DFT results

With r2SCAN meta-GGA, we obtain for Pt2Al3 (P-3m1, trigonal) a magnetic moment of 0.00 μB per atom. With PBEsol, at 300 K with vibrations, we obtain for Er2Pd6Be (Fm-3m) a volume at 300 K with vibrations by PBEsol of 15.85 Å³ per atom. With phonons at Γ and the response to a field (PBEsol), we obtain for KHoS2 (R-3m, rhombohedral) (temperature: 300, carriers: holes, doping: 19) a static permittivity, as AMSET was given it of 12.3 and a polar phonon's effective energy of 35 meV. With HSE06 hybrid DFT, we obtain for Rb3TaO4 (P-1) a theoretical band gap of 5.26 eV. Calculations on Cs2LiScF6 (Fm-3m, cubic) with r2SCAN meta-GGA yield a volume of 16.1 Å³ per atom. Calculations on Ba3Pb6As4S15 (R3m, rhombohedral) with r2SCAN+rVV10 yield a static dielectric constant of 26.5. With r2SCAN meta-GGA, we obtain for inverse spinel MgIn2S4 (Imma, orthorhombic) a volume of 22.2 Å³ per atom. When MgIn2S4 (Fd-3m) is measured, the volume is 21.80 Å³/atom (diffraction). Calculations on Pd5InSi (P4/mmm, tetragonal) with phonons alone in r2SCAN, at 300 K yield a mean free path of electrons at 300 K in r2SCAN of 20.0 nm. With HSE06 hybrid DFT, we obtain for K2SnAs2S6 (P-3, trigonal) a theoretical least direct gap of 2.10 eV. With optB86b-vdW, we obtain for YGeTe3 (R-3, rhombohedral) a magnetic moment of 0.00 μB per atom. With derived from perturbation theory for the dielectric response (r2SCAN), we obtain for PdPtP4 (P21/c, monoclinic) a largest principal refractive index of 4.68 and a mean Born charge of Pd of -2.77 e. With HSE06 hybrid DFT, we obtain for Cd3SbI3 (Pm) a theoretical band gap of 1.59 eV. Calculations on AgScP2Se6 (P-31c, trigonal) with the Bethe-Salpeter equation (on r2SCAN's bands) yield a total oscillator strength of the first bright exciton of 0.24 per nm³, a height of the lowest singlet exciton above the lowest triplet of 68.2 meV, a best-polarised oscillator strength of the first bright exciton of 0.4 per nm³, a binding energy of the lowest singlet exciton by the Bethe-Salpeter equation of 0.245 eV, a height of the first bright exciton above the lowest singlet of 118 meV and a separation of the lowest singlet from the first that isn't dark of 32 meV. With DFT (PBE), we obtain for cubic Laves phase HfZn2 a volume of 16.5 Å³ per atom. In the lab, HfZn2 (Fd-3m) shows a volume of 16.34 Å³/atom (diffraction). Calculations on K3Cu3P2 (R-3m, rhombohedral) with r2SCAN meta-GGA yield a density of 3.32 g/cm³, an energy above competing phases of -48 meV/atom and a cohesive energy of 3.04 eV/atom. With DFT (PBE), we obtain for ScVPt (F-43m, cubic) a density of 7.95 g/cm³, an energy above competing phases of 500 meV/atom, a cohesive energy of 5.33 eV/atom and a states at Fermi level of 0.99 per eV per atom.